Computed values

compound  space group  system  theory  result  experimental value
PdFeOTe  Pmmn  spins parallel  PBEsol  lattice parameter along the a axis 3.876 Å; unit-cell parameter b 3.876 Å; c-axis length 8.275 Å; density 8.169 g/cc; average nearest-neighbor distance 2.328 Å  -
tetragonal Nb₄W₅  I4/mmm  +1.2% uniaxial strain along [110]  r2SCAN  lattice parameter along the a axis 9.704 Å; c-axis length 3.201 Å; density 14.22 g/cc; average nearest-neighbor distance 2.751 Å; minimum first-shell distance around Nb 2.743 Å; first-shell Nb bond distance (max.) 3.345 Å  -
tetragonal In₃Ga₂P₅  P4/mmm  -  r2SCAN  lattice parameter along the a axis 3.540 Å; c-axis length 16.60 Å; density 5.100 g/cc; average nearest-neighbor distance 2.484 Å  -
rhombohedral HfTi₃CrC₅  R3m  -1.5% biaxial strain in the (0001) plane  r2SCAN  lattice parameter along the a axis 3.032 Å; c-axis length 37.74 Å; density 7.196 g/cc; average nearest-neighbor distance 2.139 Å; minimum first-shell distance around Ti 2.152 Å; first-shell Ti bond distance (max.) 2.162 Å  -
Pb4SSe2Te  R3m  R3m order with 20% unlike pairs  HSE06  lattice parameter along the a axis 4.387 Å; c-axis length 42.99 Å; density 7.971 g/cc; average nearest-neighbor distance 3.073 Å  -
SrMg2Ag4  I4/mmm  -  r2SCAN  lattice parameter along the a axis 7.234 Å; c-axis length 5.688 Å; density 6.335 g/cc; average nearest-neighbor distance 2.859 Å; minimum first-shell distance around Ag 2.796 Å; first-shell Ag bond distance (max.) 3.464 Å  -
Pd2B  Pnnm  -0.8% uniaxial strain along [010]  r2SCAN  lattice parameter along the a axis 4.747 Å; unit-cell parameter b 5.092 Å; c-axis length 3.159 Å; density 9.728 g/cc; average nearest-neighbor distance 2.113 Å; minimum first-shell distance around B 2.113 Å  Pd2B (Pnnm): a = 4.692, b = 5.127, c = 3.11 Å (diffraction, on the paper's own axes); unstrained Pd2B (orthorhombic, Pnnm): density 9.93 g/cm³ (theoretical density from lattice)
CoPt2Ni3Si6  P4mm  -  r2SCAN  lattice parameter along the a axis 3.246 Å; c-axis length 14.23 Å; density 8.785 g/cc; average nearest-neighbor distance 2.321 Å  -
monoclinic Sr₆LiMgIn₄  C2/m  -1% uniaxial strain along [100]  r2SCAN  lattice parameter along the a axis 11.50 Å; unit-cell parameter b 8.132 Å; c-axis length 9.224 Å; density 4.119 g/cc; average nearest-neighbor distance 3.492 Å; minimum first-shell distance around In 3.459 Å  -
orthorhombic LaOsAl₄  Pmma  -  r2SCAN  lattice parameter along the a axis 7.812 Å; unit-cell parameter b 4.196 Å; c-axis length 7.099 Å; density 6.237 g/cc; average nearest-neighbor distance 2.625 Å; minimum first-shell distance around Os 2.391 Å  -
V5RhIn2  P-4m2  -  r2SCAN  lattice parameter along the a axis 4.914 Å; c-axis length 4.980 Å; density 8.107 g/cc; average nearest-neighbor distance 2.514 Å; minimum first-shell distance around Rh 2.490 Å; first-shell Rh bond distance (max.) 3.047 Å  -
C14 TaCo2  P63/mmc  +0.5% biaxial strain in the (0001) plane  r2SCAN  lattice parameter along the a axis 4.735 Å; c-axis length 7.678 Å; density 13.31 g/cc; average nearest-neighbor distance 2.490 Å; minimum first-shell distance around Co 2.357 Å; first-shell Co bond distance (max.) 2.377 Å  unstrained TaCo2 (C14, P63/mmc): a = 4.838, c = 7.835 Å; unstrained TaCo2 (α, MgZn2 type, P63/mmc): density 12.73 g/cm³ (X-ray density, X-ray diffraction)